DFT results

[DFT-r2SCAN] VSe2, I_Se in a sheet, 7.14% I substitution: total spin magnetic moment of the cell = 7.999 μB, largest local spin magnetic moment μ_spin = 1.401 μB
[DFT-PBEsol] AgBaP (11-20) surface (P6_3/mmc, No. 194), 8.9 Å thin film: specific surface energy = 0.8 J m⁻²
[DFT-r2SCAN] Fe3Mn5 (Cmmm, No. 65), N_i^{×}, 32-atom supercell, Mn-rich conditions (remark: doubtful: the cell may not be fully relaxed): energy of formation = -1.0 eV
[HSEsol] BeHg2Te3 (P3m1), Bi substituting for Te (site 4 of 6), 1 in 24 (remark: doubtful): total spin magnetic moment of the cell = 0.000 μB, largest local spin magnetic moment μ_spin = 0.000 μB
[DFT (LDA)] CoPSe (P2_1/c, No. 14), S_P, 1 out of 8 (remark: doubtful: it includes the strain energy of another functional's geometry): energy of substitution = 0.2 eV
[DFT-PBEsol] PtCo (I4_1/amd, No. 141): volume = 13 Å3/atom [measured: PtCo (P4/mmm): volume 13.34 Å³/atom (diffraction)]
[DFT-HSE06] In7P4As3 (Cm): E_f = -0.3 eV/atom
[DFT-PBEsol] CoCr8 (C2/m, No. 12): volume = 11 Å3/atom